PBE+U predicts that strontium titanate (SrTiO₃) [P4mm] has a calculated minimum direct band gap of 2.697 eV. In the lab, SrTiO3 (Pm-3m) shows a smallest direct gap of 3.74 eV (photoelectrolysis quantum efficiency). HSE06 gives Sc3Al2GaN6 [Pmm2] (on the lattice of Sc3Al2InN6) a calculated minimum direct band gap of 2.097 eV. PBEsol predicts that orthorhombic tridymite (silica) [C222₁] (+1.5% uniaxial strain along [100], other dimensions held) has a calculated minimum direct band gap of 5.584 eV. In experiments on unstrained SiO2 (P42/mnm), the optical gap is 8.75 eV (single crystal, 290 K, optical absorption threshold). GW (G0W0 from PBE) gives InGa₂N₃ [I-4m2] (-2% uniaxial strain along [001]) a calculated minimum direct band gap of 1.500 eV.